{"compound": "beta′-molybdic oxide", "method": "DD-RSH-CAM", "theoretical widest gap near the Fermi level [eV]": 3.565, "theoretical gap between filled and empty levels [eV]": 3.565, "experiment": "MoO3 (α): band gap 3.0 eV (approximate, reported values vary from 2.7 to 3.2 eV)"}
{"compound": "NiS2 (nickel disulphide)", "system": "platinum atom occupying a nickel lattice site (Pt(Ni)) in a sheet, site fraction 1/8", "method": "TASK", "theoretical widest gap near the Fermi level [eV]": 1.021, "theoretical gap between filled and empty levels [eV]": 1.021}
{"compound": "O1-NiO2", "space_group": "P-3m1", "method": "HSE06+D3", "theoretical widest gap near the Fermi level [eV]": 2.686, "theoretical gap between filled and empty levels [eV]": 2.686}
{"compound": "Ga8Te2Se3S3", "space_group": "No. 1", "system": "neutral gallium monovacancy (V(Ga)) (site 5 of 8), supercell of 32 atoms", "method": "rev-vdW-DF2", "theoretical widest gap near the Fermi level [eV]": 0.540, "theoretical gap between filled and empty levels [eV]": 0.000}
{"compound": "NaLi2LaP2", "space_group": "No. 164", "system": "cadmium atom occupying a lithium lattice site (Cd(Li)), site fraction 1/18", "method": "r²SCAN+D3(BJ)", "theoretical widest gap near the Fermi level [eV]": 0.997, "theoretical gap between filled and empty levels [eV]": 0.000}
{"compound": "Cd8S4SeTe3", "space_group": "No. 8", "method": "HSE06", "theoretical widest gap near the Fermi level [eV]": 1.025, "theoretical gap between filled and empty levels [eV]": 1.025}
{"compound": "MnSe2O5", "space_group": "No. 15", "system": "neutral selenium interstitial (Se(i)), supercell of 32 atoms", "method": "HSE06", "theoretical widest gap near the Fermi level [eV]": 2.873, "theoretical gap between filled and empty levels [eV]": 2.873, "net spin moment of the cell [μB]": 20, "largest spin moment on one atom [μB]": 4.468}
{"compound": "ZrICl", "space_group": "C2/m", "method": "SCAN+rVV10", "theoretical widest gap near the Fermi level [eV]": 0.626, "theoretical gap between filled and empty levels [eV]": 0.626}
{"compound": "Bi2Si3O9", "space_group": "No. 176", "system": "indium atom occupying a silicon lattice site (In(Si)), site fraction 1/6", "method": "HSE06", "theoretical widest gap near the Fermi level [eV]": 4.711, "theoretical gap between filled and empty levels [eV]": 0.000}
{"compound": "CsBiO2", "space_group": "No. 15", "method": "PBEsol", "theoretical widest gap near the Fermi level [eV]": 2.313, "theoretical gap between filled and empty levels [eV]": 2.313}
{"compound": "ScCuSe2", "space_group": "No. 10", "system": "tellurium atom occupying a selenium lattice site (Te(Se)) (next to 2 Cu and 3 Sc), site fraction 1/16", "method": "r²SCANh+SOC", "theoretical widest gap near the Fermi level [eV]": 0.873, "theoretical gap between filled and empty levels [eV]": 0.873}
{"compound": "Ag2SiS3", "space_group": "No. 9", "method": "PBEsol", "theoretical widest gap near the Fermi level [eV]": 1.253, "theoretical gap between filled and empty levels [eV]": 1.253}
{"compound": "chalcopyrite silver aluminum diselenide", "method": "WC", "theoretical widest gap near the Fermi level [eV]": 1.088, "theoretical gap between filled and empty levels [eV]": 1.088, "experiment": "band gap 2.55 eV"}
{"compound": "In4Al3Sb7", "space_group": "No. 44", "method": "r²SCAN+D3(BJ)-ATM", "theoretical widest gap near the Fermi level [eV]": 0.882, "theoretical gap between filled and empty levels [eV]": 0.882}
{"compound": "Si5GeSn4", "space_group": "No. 5", "method": "HISS", "theoretical widest gap near the Fermi level [eV]": 0.780, "theoretical gap between filled and empty levels [eV]": 0.780}
{"compound": "CaTiF5", "space_group": "No. 15", "system": "chlorine atom occupying a fluorine lattice site (Cl(F)) (site 1 of 3), site fraction 1/20", "method": "HSE06", "remark": "doubtful", "theoretical widest gap near the Fermi level [eV]": 3.217}
{"compound": "Li10Ga2SeS7", "space_group": "No. 2", "system": "middle pair", "method": "r²SCAN", "theoretical widest gap near the Fermi level [eV]": 3.273, "theoretical gap between filled and empty levels [eV]": 3.273}
{"compound": "PbCd5S2Se4", "space_group": "Cm", "system": "neutral S vacancy (3-fold site), 36-atom cell", "method": "GW (G0W0 from r²SCAN)", "theoretical widest gap near the Fermi level [eV]": 1.726, "theoretical gap between filled and empty levels [eV]": 1.726}
{"compound": "Hf2ZrSn2Se10", "space_group": "P-3m1", "system": "neutral Zr-on-Sn antisite, 45-atom cell", "method": "DD-RSH-CAM", "theoretical widest gap near the Fermi level [eV]": 0.754, "theoretical gap between filled and empty levels [eV]": 0.754}
{"compound": "Cu4Ga3AlO8", "space_group": "No. 10", "method": "LDA", "theoretical widest gap near the Fermi level [eV]": 1.099, "theoretical gap between filled and empty levels [eV]": 1.099}
{"compound": "K2NiF4-type distrontium titanate", "system": "calcium atom occupying a strontium lattice site (Ca(Sr)), site fraction 1/10", "method": "HSE06", "theoretical widest gap near the Fermi level [eV]": 3.494, "theoretical gap between filled and empty levels [eV]": 3.494, "experiment": "undoped Sr2TiO4 (I4/mmm): band gap 3.25 eV (powder, photoelectrochemical photocurrent spectrum)"}
{"compound": "Ag2ZnGeTe4", "space_group": "I-4", "system": "As substituting for Te, 1 in 16", "method": "HSE06", "theoretical widest gap near the Fermi level [eV]": 0.737, "theoretical gap between filled and empty levels [eV]": 0.000}
{"compound": "Cd5HgSSe5", "space_group": "No. 146", "method": "r²SCAN+SOC", "theoretical widest gap near the Fermi level [eV]": 0.743, "theoretical gap between filled and empty levels [eV]": 0.743}
{"compound": "AuAlS2", "space_group": "No. 72", "method": "LDA", "theoretical widest gap near the Fermi level [eV]": 1.192, "theoretical gap between filled and empty levels [eV]": 1.192}
{"compound": "Ga2Al5P4As3", "space_group": "No. 160", "system": "nitrogen atom occupying a phosphorus lattice site (N(P)) (site 3 of 4), site fraction 1/16", "method": "HSE06", "theoretical widest gap near the Fermi level [eV]": 1.119, "theoretical gap between filled and empty levels [eV]": 1.119}
{"compound": "rutile magnesium difluoride", "space_group": "No. 136", "system": "oxygen atom occupying a fluorine lattice site (O(F)), dopant: O, 3.12%", "method": "HISS", "theoretical widest gap near the Fermi level [eV]": 6.059, "theoretical gap between filled and empty levels [eV]": 6.059, "net spin moment of the cell [μB]": 1, "largest spin moment on one atom [μB]": 0.813, "experiment": "undoped MgF2 (P42/mnm): band gap 12.4 eV (reflectance)"}
{"compound": "Cs6OTe2", "space_group": "Fm-3m", "method": "r²SCAN", "theoretical widest gap near the Fermi level [eV]": 2.124, "theoretical gap between filled and empty levels [eV]": 2.124}
{"compound": "monoclinic aluminium niobate", "space_group": "No. 12", "system": "cadmium atom occupying an aluminum lattice site (Cd(Al)), site fraction 1/6", "method": "HSE06", "theoretical widest gap near the Fermi level [eV]": 3.168, "theoretical gap between filled and empty levels [eV]": 1.743, "net spin moment of the cell [μB]": 1, "largest spin moment on one atom [μB]": 0.672}
{"compound": "KLiSO4 (lithium potassium sulphate)", "space_group": "No. 173", "system": "phosphorus atom occupying an oxygen lattice site (P(O)) (2-fold site), site fraction 1/24", "method": "HSE06", "theoretical widest gap near the Fermi level [eV]": 3.335, "theoretical gap between filled and empty levels [eV]": 1.252, "net spin moment of the cell [μB]": 1, "largest spin moment on one atom [μB]": 0.364}
{"compound": "Mg4Zn3O7", "space_group": "No. 146", "method": "HSE06", "theoretical widest gap near the Fermi level [eV]": 4.390, "theoretical gap between filled and empty levels [eV]": 4.390}
{"compound": "wolframite-type gallium orthotantalate", "system": "platinum atom occupying a gallium lattice site (Pt(Ga)), dopant: Pt, 12.5%", "method": "DD-r²SCANH", "theoretical widest gap near the Fermi level [eV]": 2.582, "theoretical gap between filled and empty levels [eV]": 2.582, "net spin moment of the cell [μB]": 1, "largest spin moment on one atom [μB]": 0.597, "experiment": "undoped GaTaO4 (P2/c): band gap 4.61 eV (powder, diffuse reflectance)"}
{"compound": "double perovskite Sr2AlTaO6", "space_group": "Fm-3m", "system": "Gd substituting for Ta, 1 in 4", "method": "HSE06", "theoretical widest gap near the Fermi level [eV]": 4.554, "theoretical gap between filled and empty levels [eV]": 0.000, "net spin moment of the cell [μB]": 5, "largest spin moment on one atom [μB]": 6.750}